Simulation summary

## C20H20F6O4PS12 in P-1, uniaxial strain ∥ [010]: +1.5%
rVV10 results
average volume per atom: 11.8 Å3/atom
observed: unstrained C20H20F6O4PS12 (P-1): volume 12.20 Å³/atom (293 K, diffraction)

## Ni7Pd2 in P-31m
WC results
net spin moment: 0.58 Bohr magnetons per atom

## Ta2Ni3PdAu2 in Ibam, ordering with Ibam symmetry, 25% of pairs unlike
HSE06 hybrid DFT results
density of states within about 0.4 eV of the Fermi energy: 0.485 states/eV per atom

## PdTe5 in C2/m, -2% biaxial strain in the (001) plane
r2SCAN meta-GGA results
reflectivity at 589 nm: 65.47 %
index of refraction at 589 nm: 3.278
extinction coefficient κ (λ = 589 nm): 4.435
index of refraction at 193 nm: 1.557
extinction coefficient κ (λ = 193 nm): 1.444

## SrHfSb2 in R-3m
MACE-MPA-0 (machine-learned potential) results
heat of formation: -0.74 eV per atom

## ZrTi3Si3Ge in Pm
DFT (PBEsol) results
density of states within about 0.2 eV of the Fermi energy: 0.371 states/eV per atom

## AlAu7 in P2/m
SevenNet-0 (machine-learned potential) results
average volume per atom: 17.8 Å3/atom

## ordered Hg0.5Zn0.5S0.75Se0.25 in R3m
Stillinger-Weber (force field) results
frequency of the lowest Γ-point optical mode (negative values denote imaginary frequencies): 43.70 cm-1